When SnPtS2Se2 (Imm2) is calculated with PET-OMat-S (machine-learned potential), the E_f is -0.38 eV/atom.
We ran PBEsol on Hf₂Zr₃MoN₆ (P6̄2m, #189) and found that its ρ(300 K) is 36.6 μΩ cm.
When Be₂GePbP₄ (I4̄, #82) is calculated with HSE06, the computed energy band gap is 0.75 eV.
We ran AM05 on Cu₃VS₃Se (R3m, #160) and found that its E_f is -0.55 eV/atom.
When NbZr₃Ti₂N₆ (P3̄m1, #164) is calculated with PBEsol, the V/N is 10.7 A^3/atom.
When aluminum niobate (AlNbO₄) (I4̄m2, #119) is calculated with LDA, the computed energy band gap is 1.69 eV.
We ran LDA (VWN) on MnCo (Pmma, #51) (pressure: 4 GPa) and found that its DOS near EF (about ±0.2 eV) is 0.967 states/eV per atom and its ⟨vF⟩ is 2.844 10⁵ m/s.
When PdAlSn (F4̄3m, #216) is calculated with r²SCAN, the DOS near EF (about ±0.4 eV) is 0.305 states/eV per atom, the maximum phonon frequency at Γ (simulation cell) is 236.4 cm-1 and the E_mix (ref. PdAl₂ and PdSn₂, both Fm3̄m) is -3.617 meV/atom.
When body-centered tetragonal zinc oxide (+0.8% uniaxial strain parallel to [001]) is calculated with r²SCAN, the E(ε) − E(0) is 0.297 meV/atom and the uniaxial stress σ (positive in tension) is 0.936 GPa.
When LiRuBr₄ (I4̄, #82) is calculated with HSE06 (remark: doubtful: a missing or small moment may come from starting with too little spin, or none), the wavenumber of the lowest-lying optical phonon at the Brillouin zone centre (negative if imaginary) is -42.65 cm-1.
When orthorhombic cesium lead bromide (Pnma, #62) (-1.2% uniaxial strain parallel to [100]) is calculated with PBEsol, the V/N is 36.6 A^3/atom. When unstrained CsPbBr3 (Pnma) is measured, the volume is 39.83 Å³/atom (diffraction).
When Ag₂Pt₃Zn (P4/mmm, #123) is calculated with optB88-vdW, the E_f is -0.16 eV/atom.
When Sr₄NiPtCu₂P₄ (Imm2, #44) (biaxially strained by -2% in the (001) plane) is calculated with HSE06, the computed energy band gap is 0.00 eV.
We ran mTASK on Ag₂InAlO₄ (P3̄m1, #164) and found that its electron effective mass m* is 0.39 m0.
When ScGaO₃ (Pcca, #54) is calculated with HSE06, the computed minimum vertical band gap is 5.376 eV.
We ran PBE0-1/3+SOC on KBrF₂ (P6₃/mmc, #194) (in the unit cell of RbBrF₂) and found that its computed minimum vertical band gap is 5.948 eV.
We ran HSE06 on K2Ta2SeS3 (P3m1) and found that its computed minimum vertical band gap is 1.453 eV.
We ran AM05 on dihafnium sulfide (Hf₂S) (P6₃/mmc, #194) and found that its V/N is 18.8 A^3/atom.
We ran r2SCAN+D4 on Ga2AlBP4 (Amm2) (-3% uniaxial strain along [010]) and found that its V/N is 17.6 A^3/atom.
When Sr₂BN₂I (R3̄m, #166) is calculated with PET-OMat-S (machine-learned potential), the wavenumber of the lowest-lying optical phonon at the Brillouin zone centre (negative if imaginary) is 45.80 cm-1, the isotropic average of the lattice thermal conductivity tensor at 300 K is 3.294 W m⁻¹ K⁻¹, the κ_lat ⊥ c at 300 K is 4.146 W m⁻¹ K⁻¹, the lattice thermal conductivity κL along c at 300 K is 1.589 W m⁻¹ K⁻¹ and the κl,avg (300 K, no isotope scattering) is 3.307 W m⁻¹ K⁻¹.
We ran r²SCAN on Au₂AgZn (P4/mmm, #123) (pressure: 9 GPa) and found that its V/N is 15.6 A^3/atom.
We ran r²SCAN on Ba₂CaO₃ (C2/c, #15) and found that its static dielectric constant ε0 is 22.3.
We ran PBEsol on NaLuSb₂O₆ (R3, #146) and found that its E_f is -1.96 eV/atom.
When Zr₄Ta₄Al₃Ga (Amm2, #38) is calculated with r²SCAN, the computed energy band gap is 0.00 eV.
We ran TASK on ScInN₂ (I4₁/amd, #141) and found that its computed minimum vertical band gap is 2.621 eV.
When TiCrN (P4/nmm, #129) is calculated with MACE-MPA-0 (machine-learned potential), the V/N is 10.5 A^3/atom.
When HfNi₂Si₂ (I4/mmm, #139) (pressure: 5 GPa) is calculated with PET-MAD-S 1.6 (machine-learned potential) (remark: without LO-TO splitting), the highest-frequency Γ mode without LO–TO splitting is 555 cm-1.
When Al₃NPAs (Imm2, #44) is calculated with PBEsol, the wavenumber of the lowest-lying optical phonon at the Brillouin zone centre (negative if imaginary) is 95.78 cm-1, the isotropic average of the lattice thermal conductivity tensor at 300 K is 19.92 W m⁻¹ K⁻¹ and the κl,avg (300 K, no isotope scattering) is 19.92 W m⁻¹ K⁻¹.
When modderite (cobalt arsenide) is calculated with PBEsol+DMFT, the largest persistent d-electron local moment in the paramagnet is 0.149 μ_B, the max. instantaneous d moment is 1.371 μ_B and the effective mass enhancement is 1.341.
When SnNI (P4/nmm, #129) is calculated with vdW-DF2, the wavenumber of the lowest-lying optical phonon at the Brillouin zone centre (negative if imaginary) is -47.54 cm-1.
We ran HSE06 on Sr₄As₂HBr (R3̄m, #166) (remark: doubtful: it includes the strain energy of another functional's geometry) and found that its E_f is -1.33 eV/atom.
We ran PBEsol on Zn₂ScGa₃O₈ (R3̄m, #166) (in the unit cell of Zn₂AlGa₃O₈) (remark: without LO-TO splitting) and found that its highest-frequency Γ mode without LO–TO splitting is 718 cm-1.